First-principles data

r²SCAN gives Br9 Cr2 Cs3 (P63/mmc) a largest atom-resolved magnetic moment of 2.80 μB, a magnetisation μ_0M of 0.00 T and an E(lowest non-FM order) − E(FM) of -1 meV per magnetic atom. r²SCAN predicts that Fe5Co6Ga (Immm) has a largest atom-resolved magnetic moment of 3.09 μB, a magnetisation μ_0M of 2.10 T, an abs((N_↑ − N_↓)/(N_↑ + N_↓)) at E_F of 56 % and an E(lowest non-FM order) − E(FM) of 198 meV per magnetic atom. r²SCAN+U predicts that Hg1 Mg6 Mn1 O8 (P4/mmm) has a largest atom-resolved magnetic moment of 4.03 μB, a magnetisation μ_0M of 0.00 T and an E(lowest non-FM order) − E(FM) of -67 meV per magnetic atom. r²SCAN+U gives F1 O4 P1 V1 (C2/c) (remark: the magnetic order is undecided) a largest atom-resolved magnetic moment of 0.82 μB, a magnetisation μ_0M of 0.14 T and an E(lowest non-FM order) − E(FM) of 0.0 meV per magnetic atom. r²SCAN+U predicts that Mg3 Mn1 Ni3 O8 (R-3m) has a largest atom-resolved magnetic moment of 2.66 μB, a magnetisation μ_0M of 0.24 T and an E(lowest non-FM order) − E(FM) of -10 meV per magnetic atom. Experiment gives Ge1 Mn1 (P213) an ordered moment of 1.83 μB (B20 cubic, for Mn, 10 K, neutron powder diffraction) and a saturation moment per atom of 0.95 μB (B20, in a saturating field, 5 K, approximate; field-induced technical saturation above about 13 T, helimagnet, magnetization curves). r²SCAN gives Ge1 Mn1 (P213) a largest atom-resolved magnetic moment of 3.19 μB, a magnetisation μ_0M of 0.00 T, an abs((N_↑ − N_↓)/(N_↑ + N_↓)) at E_F of 0.00 % and an E(lowest non-FM order) − E(FM) of -19 meV per magnetic atom. r²SCAN gives Cs2CrF5 (P4/mmm) a largest atom-resolved magnetic moment of 2.38 μB, a magnetisation μ_0M of 0.00 T and an E(lowest non-FM order) − E(FM) of -12 meV per magnetic atom. r²SCAN gives Bi4 Hf5 (I4/m) a largest atom-resolved magnetic moment of 0.45 μB, a magnetisation μ_0M of 0.10 T and an abs((N_↑ − N_↓)/(N_↑ + N_↓)) at E_F of 17 %. r²SCAN+U predicts that Co1 O6 Ta2 (P42/mnm) has a largest atom-resolved magnetic moment of 2.63 μB, a magnetisation μ_0M of 0.00 T and an E(lowest non-FM order) − E(FM) of -3 meV per magnetic atom. r²SCAN gives Ba4 Mo3 O10 (I4/mmm) a largest atom-resolved magnetic moment of 0.90 μB, a magnetisation μ_0M of 0.00 T and an abs((N_↑ − N_↓)/(N_↑ + N_↓)) at E_F of 0.00 %. r²SCAN predicts that O12 Ta1 Y6 (R-3) has a largest atom-resolved magnetic moment of 0.16 μB, a magnetisation μ_0M of 0.05 T, an abs((N_↑ − N_↓)/(N_↑ + N_↓)) at E_F of 100 % and an E(lowest non-FM order) − E(FM) of 15 meV per magnetic atom. r²SCAN gives Sr2AmZrO6 (P4/mmm) a largest atom-resolved magnetic moment of 4.43 μB and a magnetisation μ_0M of 0.00 T.